[DFT-PBEsol] BaCu2S3 (space group Cmcm, orthorhombic): cell volume per atom = 20 Å^3/atom
[SevenNet-0 (machine-learned potential)] InN6Sc4Y (space group C2/m, monoclinic), (001)-plane biaxial strain: +2.4%: cell volume per atom = 13 Å^3/atom
[DFT-PBEsol] O6SnSr2Zr (space group P4/mcc, tetragonal): cell volume per atom = 14 Å^3/atom
[DFT-PBEsol] CaTe (space group F-43m, cubic): cell volume per atom = 43 Å^3/atom; vs expt.: CaTe (Fm-3m): volume = 31.93 Å³/atom (diffraction)
[PET-OMat-S+D3(BJ) (machine-learned potential)] AlAs4Ga4P (space group Cm, monoclinic), (001)-plane biaxial strain: +2.25%: cell volume per atom = 23 Å^3/atom
[MACE-MPA-0 (machine-learned potential)] CuPt-ordered AlInP2: cell volume per atom = 24 Å^3/atom
[DFT-PBE] N2OSi2 (space group Cmc2_1, orthorhombic), (001)-plane biaxial strain: -3%: cell volume per atom = 11 Å^3/atom; vs expt.: unstrained N2OSi2 (Cmc21): volume = 11.70 Å³/atom (diffraction)
[DFT-PBE] Ba2HfTaO6 (space group P4/mmm): cell volume per atom = 15 Å^3/atom
[r2SCAN+rVV10] Hf2O9Pb3Zr (space group Pmm2, orthorhombic): cell volume per atom = 14 Å^3/atom
[PET-OMAD-S+D3(BJ) (machine-learned potential)] GaIn3S4 (space group P3m1, trigonal): cell volume per atom = 23 Å^3/atom
[PET-OMat-S (machine-learned potential)] AlB2Mn2 MAB phase (space group Cmmm, orthorhombic): cell volume per atom = 9 Å^3/atom; vs expt.: volume = 9.35 Å³/atom (diffraction)
[DFT (LDA)] SiO2 (space group P6322): cell volume per atom = 15 Å^3/atom; vs expt.: SiO2 (P3221): volume = 12.55 Å³/atom (diffraction)
[DFT-PBEsol] HfO6PbSrTi (space group I-4, tetragonal), (100)-plane biaxial strain: -1%: cell volume per atom = 13 Å^3/atom
[PW91] PbPdS2 (space group Imma), at 2 GPa: cell volume per atom = 22 Å^3/atom
[DFT (LDA)] α-MgH2 (space group P42/mnm): cell volume per atom = 10 Å^3/atom; vs expt.: volume = 10.27 Å³/atom (diffraction)
[DFT-PBE] rocksalt MgSe, [110] axis strained uniaxially by +0.75%: cell volume per atom = 21 Å^3/atom
[DFT-r2SCAN] NiAs-type MoN (space group P6_3/mmc, hexagonal): cell volume per atom = 10 Å^3/atom; vs expt.: MoN (P63mc): volume = 10.01 Å³/atom (diffraction)
[PET-OMAD-S (machine-learned potential)] ε-Fe, [11-20] axis strained uniaxially by +1.5%: cell volume per atom = 10 Å^3/atom; vs expt.: unstrained Fe (Im-3m): volume = 11.78 Å³/atom (diffraction)
[DFT (LDA)] InNTi2 MAX phase: cell volume per atom = 14 Å^3/atom
[DFT-r2SCAN] Rb2PdI6 (space group Fm-3m): cell volume per atom = 40 Å^3/atom; vs expt.: volume = 38.87 Å³/atom (diffraction)
[DFT-PBE] GaAl2Sb3 (space group I-4m2), +0.5% uniaxial strain along [001]: cell volume per atom = 30 Å^3/atom
[DFT-PBEsol] F6PtZn (space group R-3m, rhombohedral) (remark: doubtful): cell volume per atom = 18 Å^3/atom; vs expt.: F6PtZn (R-3): volume = 12.37 Å³/atom (diffraction)
[PET-MAD-S 1.6 (machine-learned potential)] C2Mo3N2Nb (space group Pm, monoclinic): cell volume per atom = 11 Å^3/atom
[DFT-PBE] FHY (space group F-43m, cubic): cell volume per atom = 13 Å^3/atom